{"compound": "MgTe", "space_group": "F-43m", "method": "B3LYP", "calculated electronic band gap [eV]": 3.72, "experimental value": "band gap = 3.67 eV (2 K)"}
{"compound": "hexagonal PdNiAs", "space_group": "P-62m", "method": "HSE", "calculated electronic band gap [eV]": 0.00}
{"compound": "tetragonal Ba2SeH2", "space_group": "I4/mmm", "method": "HSE", "calculated electronic band gap [eV]": 2.96}
{"compound": "MgScCu4", "space_group": "F-43m", "method": "HISS", "calculated electronic band gap [eV]": 0.00}